| crystal | symmetry | case | functional | calculated lowest direct bandgap [eV] | experimental value |
|---|---|---|---|---|---|
| W4S3Se5 | Cm | -1.5% biaxial strain in the (100) plane | DFT (LDA) | 1.241 | - |
| AlB2N2P | Cm | - | HSEsol | 2.341 | - |
| ordered Sn₀.₇₅Ge₀.₂₅O₂ | Cmmm, no. 65 | - | revPBE | 0.605 | - |
| YAlO₃ | P3m1, no. 156 | - | GW (G₀W₀@PBE) | 4.622 | - |
| BaSrTi2O6 | P4mm | - | DFT-PBE | 1.957 | BaSrTi2O6 (alloy, Pm-3m): smallest direct gap = 3.96 eV (film, optical transmittance) |
| NbKO₃ | P4mm, no. 99 | uniaxial strain ε = +1% along [100] | HSE06@PBE | 4.269 | - |
| Sr2ZrTiO6 | P4mm | - | GW (G₀W₀@PBE) | 4.026 | - |
| ZnSe | - | biaxial ε∥ = -1.5%, (110) plane | HSE06@PBE | 2.376 | unstrained ZnSe (F-43m): band gap = 2.8 eV (0 K) |
| ZnMgAsI | P3m1, no. 156 | - | r2SCANh | 1.410 | - |
| ordered Ge₀.₂₅Si₀.₇₅ | P3m1, no. 156 | - | DFT (LDA) | 0.799 | - |
| cubic perovskite TiPbO₃ | - | - | SCAN | 2.046 | - |
| PbGeSi₁₄ | P4̄2m, no. 111 | uniaxial strain ε = +0.8% along [001] | DFT-HSE06 | 0.574 | - |